Al₁₂RhCu [R3̄]; DFT-r2SCAN; density of states within about 0.4 eV of the Fermi energy: 0.346 states/eV per atom
BaPb2Ag3O6 [C2/m]; DFT (LDA); density of states within about 0.4 eV of the Fermi energy: 0.352 states/eV per atom
TiReS4 [P-3m1]; r2SCAN+rVV10; density of states within about 0.4 eV of the Fermi energy: 0.547 states/eV per atom; spin polarization near EF: 14.48 %; maximum atom-resolved spin moment: 0.500 μB
L21 SnCo₂Sc; SOGGA; density of states within about 0.4 eV of the Fermi energy: 0.541 states/eV per atom; spin polarization near EF: 31.28 %; maximum atom-resolved spin moment: 0.635 μB; magnetocrystalline anisotropy energy (MAE, easy axis positive): 0.000 meV per atom; MAE per unit volume (positive for easy-axis anisotropy): 0.000 MJ/m³; orbital part of the moment on the most strongly magnetic element: 0.027 μB; vs observed: ordered moment = 0.55 μB (for Co, magnetization at 5 K)
Cu₃ZnMg₂Sr₂Si₄ [Cm]; PBEsol+D3; density of states within about 0.4 eV of the Fermi energy: 0.395 states/eV per atom
Ti8Ir3Ag [P4/mmm], on the lattice of Ti8Co3Ag; DFT-r2SCAN; density of states within about 0.4 eV of the Fermi energy: 0.459 states/eV per atom
NbSe₂ [P6₃/mmc], +1.5% uniaxial strain along [1-100]; GFN1-xTB (tight binding); density of states within about 0.4 eV of the Fermi energy: 1.007 states/eV per atom; energy relative to the unstrained structure: 0.856 meV per atom; σ (uniaxial, tension positive): 0.946 GPa
Ru₂MnMg [R3̄m]; AM05; density of states within about 0.4 eV of the Fermi energy: 1.114 states/eV per atom; maximum atom-resolved spin moment: 2.368 μB
AuAgTa₃ [Fmm2], I4mm order; DFT-HSE06; density of states within about 0.4 eV of the Fermi energy: 0.464 states/eV per atom
C₁₈H₁₀F₂N₂O₄ [P1̄], at 3 GPa; r2SCAN+D3(BJ); density of states within about 0.4 eV of the Fermi energy: 0.076 states/eV per atom
Al₆Ag₅ [Immm]; DFT-r2SCAN; density of states within about 0.4 eV of the Fermi energy: 0.312 states/eV per atom
W2Co4CuNi [P4/nmm], on the lattice of W2Rh4CuNi; DFT-r2SCAN; density of states within about 0.4 eV of the Fermi energy: 1.046 states/eV per atom; spin polarization near EF: -26.34 %; maximum atom-resolved spin moment: 1.721 μB
D8m Mo₅Si₃; DFT-PBEsol; density of states within about 0.4 eV of the Fermi energy: 0.652 states/eV per atom
VTi₃SiC₂ [Cmcm], on the lattice of HfTi3SiC2; DFT-HSE06; density of states within about 0.4 eV of the Fermi energy: 0.298 states/eV per atom
Co6CdCu2Si3 [Cmmm]; DFT-HSE06 (remark: doubtful: a missing or small moment may come from starting with too little spin, or none); density of states within about 0.4 eV of the Fermi energy: 0.303 states/eV per atom
Mn3Pt5 [P2/m], -0.5% biaxial strain in the (001) plane; DFT-PBEsol; density of states within about 0.4 eV of the Fermi energy: 0.683 states/eV per atom; maximum atom-resolved spin moment: 3.588 μB; energy relative to the unstrained structure: 0.860 meV per atom; mean in-plane normal stress in the tension-positive convention: -1.988 GPa
Ca₄Zn₂N₂BiSb [P4/mmm], P4/mmm order with 100% unlike pairs; DFT-HSE06; density of states within about 0.4 eV of the Fermi energy: 0.082 states/eV per atom
Sc₂YLa₃O₆ [C2/m]; optPBE-vdW; density of states within about 0.4 eV of the Fermi energy: 0.357 states/eV per atom
Mn2Ga2AlIn [Cm]; DFT-HSE06; density of states within about 0.4 eV of the Fermi energy: 0.322 states/eV per atom; spin polarization near EF: -5.70 %; maximum atom-resolved spin moment: 3.445 μB
Cr2GaN [R3m], spins alternating (11-20) planes; SOGGA; density of states within about 0.4 eV of the Fermi energy: 0.838 states/eV per atom; maximum atom-resolved spin moment: 1.313 μB; E − E(FM start): -20.73 meV per Cr atom; vs observed: Cr2GaN (P63/mmc): ordered moment = 1.56 μB (for Cr, 6 K, neutron powder diffraction)
Pt₂V₂Se₅Te₃ [P3m1], on the lattice of Ta2Pt2Se5Te3; optB88-vdW (remark: doubtful: the average over energy may be far from the value at the Fermi level itself, and can even change the other way); density of states within about 0.4 eV of the Fermi energy: 0.567 states/eV per atom
Pd₅Ti₂Zr [P4/mmm]; DFT-r2SCAN; density of states within about 0.4 eV of the Fermi energy: 0.654 states/eV per atom; E − E(Imm2 ordering): -6.433 meV per atom
Mn₂₃C₆ [Fm3̄m], at 3 GPa; DFT-PBEsol (remark: doubtful); density of states within about 0.4 eV of the Fermi energy: 1.119 states/eV per atom; spin polarization near EF: 6.23 %; maximum atom-resolved spin moment: 1.690 μB
Pb₄GeSi₇ [P3m1], at 2 GPa; DFT-HSE06 (remark: doubtful: the cell's symmetry or starting geometry may have kept it from a lower structure); density of states within about 0.4 eV of the Fermi energy: 0.323 states/eV per atom